Simulation summary

Rb3MnH5 in I4/mcm by DFT (LDA) (remark: not the ground state) → calculated widest gap near the Fermi level 1.500 eV, calculated gap between filled and empty levels 1.500 eV
Sr4GeS5 in #79 by CAM-B3LYP (remark: doubtful: the cell's symmetry or starting geometry may have kept it from a lower structure) → calculated widest gap near the Fermi level 6.189 eV, calculated gap between filled and empty levels 6.189 eV
TiSn3S6Se2 in #164, neutral S vacancy (site 3 of 3), periodic cell with 36 atoms by HSE06+D3(BJ) (remark: doubtful) → calculated widest gap near the Fermi level 0.693 eV
H2MoO3Cl2 in #31 by rev-vdW-DF2 → calculated widest gap near the Fermi level 2.259 eV, calculated gap between filled and empty levels 2.259 eV
ZrSn2S5Se in #8, substitutional Te impurity at the S site (site 2 of 5), 1 out of 15 by MN15 → calculated widest gap near the Fermi level 2.469 eV, calculated gap between filled and empty levels 2.469 eV
calcium pyroniobate (Ca2Nb2O7) in #227, substitutional Ba impurity at the Nb site, 1 out of 8 by DFT-HSE06 → calculated widest gap near the Fermi level 2.308 eV, calculated gap between filled and empty levels 0.442 eV, net spin moment of the cell 3 μB, largest spin moment on one atom 0.609 μB [experiment: undoped Ca2Nb2O7 (phase not stated): band gap = 4.3 eV (powder)]
Cd8SSe7 in #156, substitutional In impurity at the Cd site (site 7 of 8), 1 out of 24 by SCAN+rVV10 → calculated widest gap near the Fermi level 0.678 eV, calculated gap between filled and empty levels 0.000 eV
1T-titanium disulfide in #164, substitutional Y impurity at the Ti site, 1 out of 9 by r2SCAN+D3(BJ) → calculated widest gap near the Fermi level 0.307 eV, calculated gap between filled and empty levels 0.000 eV [experiment: undoped TiS2 (C6, P-3m1): optical gap = 0.7 eV (298 K, Ti1+xS2, x near 0)]
Ni2Mo3O8 in P63mc, Si substituting for O (next to 2 Mo and 2 Ni), 1 in 16 by DFT-HSE06 (remark: doubtful) → calculated widest gap near the Fermi level 1.606 eV, calculated gap between filled and empty levels 1.606 eV, net spin moment of the cell 6 μB, largest spin moment on one atom 1.749 μB [experiment: undoped Ni2Mo3O8 (polar hexagonal A2Mo3O8 (kamiokite type), P63mc): band gap = 1.7 eV (single crystal, optical transmittance)]
MgPbSSe in #10, substitutional Te impurity at the Se site, 1 out of 8 by HISS → calculated widest gap near the Fermi level 1.510 eV, calculated gap between filled and empty levels 1.510 eV
Cd3Zn3S2Se4 in #6, substitutional P impurity at the S site (next to 2 Cd and 2 Zn), 1 out of 4 by DFT-HSE06 → calculated widest gap near the Fermi level 1.621 eV, calculated gap between filled and empty levels 0.000 eV
BSiPN4 in R3, neutral N vacancy (3-fold site), 56-atom cell by DD-r2SCANH → calculated widest gap near the Fermi level 3.307 eV, calculated gap between filled and empty levels 3.307 eV, net spin moment of the cell 1 μB, largest spin moment on one atom 0.123 μB
Sr2HfPbO6 in #14 by DD-RSH-CAM → calculated widest gap near the Fermi level 5.115 eV, calculated gap between filled and empty levels 5.115 eV
c-Zr3N4 in I-43d, Re substituting for Zr, 1 in 12 by DFT-HSE06 → calculated widest gap near the Fermi level 0.698 eV, calculated gap between filled and empty levels 0.698 eV, net spin moment of the cell 1 μB, largest spin moment on one atom 0.671 μB [experiment: undoped Zr3N4 (cubic Th3P4 type, I-43d): band gap = 1.6 eV (direct; spectroscopy combined with theory, soft X-ray spectroscopy)]
Hf3Zr2S6Se4 in #156, neutral Zr vacancy (next to 6 S), periodic cell with 45 atoms by rVV10 → calculated widest gap near the Fermi level 0.248 eV, calculated gap between filled and empty levels 0.248 eV
Al5P2Sb3 in I-4m2, O substituting for P, 1 in 10 by r2SCANh → calculated widest gap near the Fermi level 0.754 eV, calculated gap between filled and empty levels 0.754 eV, net spin moment of the cell 1 μB